With HSE06, we obtain for Mg3Zn2Se2Te3 [R3m] (+2% biaxial strain in the (10-10) plane) a theoretical band gap of 1.7 eV. With HSE06, we obtain for As<sub>2</sub>BaCu<sub>4</sub> [Cmmm] (on the lattice of BaCu4P2) a theoretical band gap of 0.0 eV. Calculations on PbSe<sub>6</sub>Si<sub>2</sub>Sn [P312] with HISS yield a theoretical band gap of 0.7 eV. Calculations on BLaRh<sub>2</sub>Zn<sub>2</sub> [P4/mmm] with LAK yield a theoretical band gap of 0.0 eV. With r2SCAN, we obtain for rhombohedral double perovskite La<sub>2</sub>MnNiO<sub>6</sub> a theoretical band gap of 1.7 eV. Measurements on La2MnNiO6 (P21/c) find a band gap of 1.4 eV. With HSE06, we obtain for Ge<sub>2</sub>SiW<sub>3</sub>Zr<sub>3</sub> [P-62m] a theoretical band gap of 0.0 eV. With HISS, we obtain for TaSi<sub>2</sub> (tantalum disilicide) [P4/nmm] a theoretical band gap of 0.0 eV. In experiments on TaSi2 (P6222), the band gap is 0 eV (a metal, no gap). With GLLB-SC, we obtain for ordered Si<sub>0.5</sub>Ge<sub>0.5</sub> [Pmma] (at 3 GPa) a theoretical band gap of 0.6 eV. Experimentally, Si0.5Ge0.5 (alloy, amorphous) has an optical gap of 1.43 eV (film, hydrogenated a-Si,Ge:H, about 50 at.% Ge, magnetron sputtered, Tauc plot). Calculations on La<sub>5</sub>Nb<sub>2</sub>O<sub>12</sub> [C2/m] with PBEsol (remark: doubtful: a missing or small moment may come from starting with too little spin, or none) yield a theoretical band gap of 0.0 eV. With r2SCAN+SOC, we obtain for Ba10InGa [I4/mmm] a theoretical band gap of 0.0 eV. With optB88-vdW, we obtain for As<sub>2</sub>Au<sub>3</sub>Cu<sub>3</sub> [Fmmm] a theoretical band gap of 0.8 eV. Calculations on Ni<sub>2</sub>TeY<sub>2</sub> [P-6m2] (-1% biaxial strain in the (0001) plane) with revTPSS yield a theoretical band gap of 0.0 eV.